hybrid DFT (HSE06) run on intermetallic Mn₂Fe₂Co (0 1 0) surface (Fmmm, #69), slab thickness = 7.9 Å finished: computed VBM–CBM gap = 0.0 eV
HSE06+D3(BJ) run on Mo₄NbSSe₉ (Cm, #8), sheet, 1L finished: computed VBM–CBM gap = 0.0 eV
HSE12s run on monazite-type strontium selenate (0 0 1) surface, slab thickness = 10.4 Å finished: computed VBM–CBM gap = 6.2 eV
rVV10 run on W₅As₄ (tungsten arsenide) (I4/m, #87), (1 1 0) surface, slab thickness = 20.3 Å finished: computed VBM–CBM gap = 0.0 eV
HSEsol run on MnP-type nickel monosilicide (0 0 1) surface (Pnma, #62), slab thickness = 11.0 Å finished: computed VBM–CBM gap = 0.0 eV [experiment: bulk NiSi (Pnma): band gap = 0 eV (a metal, no gap)]
hybrid DFT (HSE06) run on intermetallic VMo₂ (0 0 1) surface (C2/m, #12), slab thickness = 13.1 Å finished: computed VBM–CBM gap = 0.0 eV
hybrid DFT (HSE06) run on Br₂Cl₄Rb₂Zr (0 1 0) surface (C2/m, #12), slab thickness = 3.6 Å finished: computed VBM–CBM gap = 4.6 eV [experiment: bulk Br2Cl4Rb2Zr (alloy, Fm-3m): optical gap = 3.78 eV (optical band gap)]
DFT (r2SCAN) run on CsInVCl₆ (cesium indium vanadium chloride) (P312, #149), (112̄0) surface, slab thickness = 6.5 Å (remark: not the ground state) finished: computed VBM–CBM gap = 1.3 eV
HSE03 run on Ge₂Pd₆Sb (101̄0) surface (P6̄2m, #189), slab thickness = 12.3 Å finished: computed VBM–CBM gap = 0.0 eV
hybrid DFT (HSE06) run on intermetallic ScAg₈ (I4/mmm, #139) finished: computed VBM–CBM gap = 0.0 eV
DFT-PBEsol run on SrCaNb2O6 (I-42m) finished: computed VBM–CBM gap = 0.0 eV
PBEsol+DMFT run on Ni₂SSe₃ (C2/m, #12) finished: computed VBM–CBM gap = 0.0 eV
HSE06+D3(BJ) run on W3Se5Te (Cm) finished: computed VBM–CBM gap = 1.5 eV
AM05 run on Ca3Pt2Au (Cmmm), (100) surface, 4.9 Å film finished: computed VBM–CBM gap = 0.0 eV
MGGAC run on YScSb₂ (yttrium scandium antimonide) (Pmmn, #59), (0 1 0) surface, slab thickness = 12.0 Å finished: computed VBM–CBM gap = 0.0 eV
r2SCAN+rVV10 run on intermetallic La₆Ag₂Zn (112̄0) surface (P3̄m1, #164), slab thickness = 10.9 Å finished: computed VBM–CBM gap = 0.0 eV
hybrid DFT (HSE06) run on YScTe (yttrium scandium telluride) (P4/nmm, #129), (1 0 0) surface, slab thickness = 8.4 Å finished: computed VBM–CBM gap = 0.0 eV
HISS run on Pd₂S₃ (palladium sulfide) (Pmmn, #59), sheet, 2-layer stack finished: computed VBM–CBM gap = 1.8 eV
hybrid DFT (HSE06) run on Ca₃Ag₂Ge₄ (calcium silver germanide) (C2/m, #12) finished: computed VBM–CBM gap = 0.0 eV
hybrid DFT (HSE06) run on intermetallic Sc₂CoGa, (110) film, roughly 9 Å in thickness, outermost Ga sites occupied by Ru finished: computed VBM–CBM gap = 0.0 eV
N12-SX run on Cd₃S₂Te₂Zn (112̄0) surface (P3m1, #156), slab thickness = 8.5 Å finished: computed VBM–CBM gap = 2.5 eV
hybrid DFT (HSE06) run on clinopyroxene CoGe₂O₆Sr finished: computed VBM–CBM gap = 3.5 eV
DFT (LDA) run on intermetallic Ag₂Al₇ (112̄0) surface (P3̄1m, #162), slab thickness = 10.2 Å finished: computed VBM–CBM gap = 0.0 eV
HISS run on B₂C₂Sr, (100) film, ~8 Å thick ({110} of the parent tetragonal lattice) finished: computed VBM–CBM gap = 1.5 eV
hybrid DFT (HSE06) run on ZrVAg2Ga4 (P4mm) finished: computed VBM–CBM gap = 0.0 eV
DFT (r2SCAN) run on Hf3Ti3Mo2N8 (P2/m) finished: computed VBM–CBM gap = 0.0 eV
hybrid DFT (HSE06) run on ZrAu (P4/mmm), (101) surface, 9.8 Å film finished: computed VBM–CBM gap = 0.0 eV
DFT-PBEsol run on intermetallic RhNiCu₄ (1 1 0) surface (P4/mmm, #123), slab thickness = 5.4 Å finished: computed VBM–CBM gap = 0.0 eV
hybrid DFT (HSE06) run on intermetallic La₆In₂Al (101̄0) surface (P6̄2m, #189), slab thickness = 21.9 Å finished: computed VBM–CBM gap = 0.0 eV
v2-sregTM run on BaPtIn3 (I4mm), (100) surface, 7.1 Å film finished: computed VBM–CBM gap = 0.0 eV
HISS run on HfTiSnS₆ (hafnium titanium tin sulfide) (Cm, #8), sheet, 2-layer stack finished: computed VBM–CBM gap = 1.9 eV
hybrid DFT (HSE06) run on BaIr₄Ge₆ (barium iridium germanide) (I4̄2m, #121), (0 0 1) surface, slab thickness = 4.5 Å finished: computed VBM–CBM gap = 0.0 eV